Calculated properties

GaSc5N6 (P-6m2), +1.5% uniaxial strain along [0001] | r2SCAN meta-GGA | length of lattice vector a 3.668 Å | lattice constant c 13.60 Å | crystal density 3.968 g/cm3 | mean nearest-neighbour distance 2.118 Å | minimum distance from N to its nearest neighbors 2.118 Å | maximum first-shell N–neighbour separation r_max 2.311 Å
CuO (Fm-3m), at a pressure of 12 GPa | DFT (PBEsol) | length of lattice vector a 4.105 Å | crystal density 7.637 g/cm3 | mean nearest-neighbour distance 2.053 Å | minimum distance from O to its nearest neighbors 2.053 Å | maximum first-shell O–neighbour separation r_max 2.053 Å | ΔV/V_0 -4.952 %; vs measured: CuO (C2/c) at ambient pressure: density 6.4 g/cm³ (293 to 298 K)
Ga-II (I-43d), biaxially strained by +0.5% in the (111) plane | r2SCAN meta-GGA | length of lattice vector a 5.980 Å | crystal density 6.497 g/cm3 | mean nearest-neighbour distance 2.776 Å | out-of-plane strain ε_⊥ for the (111) orientation -0.927 %; vs measured: unstrained Ga (face-centred orthorhombic, Cmce): density 5.91 g/cm³ (293 K)
KNiP3O9 (R3) | DFT (PBE) | length of lattice vector a 10.21 Å | lattice constant c 7.092 Å | crystal density 2.604 g/cm3 | mean nearest-neighbour distance 1.661 Å; vs measured: a = 10.076, c = 6.962 Å (diffraction)